Calculations on ZrV3Ru2B (space group Fd-3m) with GGA-PBE yield a V/N of 14.3 Å³/atom.

With GGA-PBE, we obtain for strontium cerate (SrCeO3) (space group P3m1) (-2% biaxial strain in the (0001) plane) a V/N of 15.4 Å³/atom.

Calculations on indium vanadate (InVO4) (space group Cmmm) with r²SCAN yield a V/N of 11.2 Å³/atom. In the lab, InVO4 (Cmcm) shows a volume of 13.53 Å³/atom (diffraction).

With GGA-PBEsol, we obtain for AlBNP (space group P3m1) (-2% biaxial strain in the (0001) plane) a V/N of 11.0 Å³/atom.

Calculations on Cd4Pb2S3Se3 (space group P3m1) with GGA-PBEsol yield a V/N of 29.2 Å³/atom.

With GGA-PBE, we obtain for HfNbN2 (space group P4/mmm) a V/N of 11.3 Å³/atom.

With GGA-PBE, we obtain for Cd6S3Se2Te (space group P4/mmm) (at 6 GPa) a V/N of 21.4 Å³/atom.

Calculations on zirconium germanate (ZrGeO4) (space group P-4m2) with MACE-MPA-0 (machine-learned potential) yield a V/N of 11.0 Å³/atom. Experiment gives ZrGeO4 (I41/a) a volume of 10.41 Å³/atom (diffraction).